Mn2ZnGa (P4/mmm, No. 123) by r²SCAN -> volume per atom 14.2 Å3/atom
Sr3WO6 (R-3, No. 148) by r2SCAN+rVV10 -> volume per atom 14.8 Å3/atom
HfVO4 (P2/c, No. 13) by HSEsol -> volume per atom 10.0 Å3/atom
CuCd2GaTe4 (Pmn21, No. 31) by r²SCAN -> volume per atom 31.1 Å3/atom
HfN (P63/mmc, No. 194), spin polarization neglected by r²SCAN -> volume per atom 11.8 Å3/atom; vs expt.: HfN (Fm-3m): volume 11.53 Å³/atom (diffraction)
NbIr31 (Pm-3m, No. 221), spin polarization neglected by r²SCAN -> volume per atom 14.3 Å3/atom
HfZr4N (C2/c) by r²SCAN -> volume per atom 19.9 Å3/atom
Li2BaSnS4 (I-42m) by r2SCAN+rVV10 -> volume per atom 23.6 Å3/atom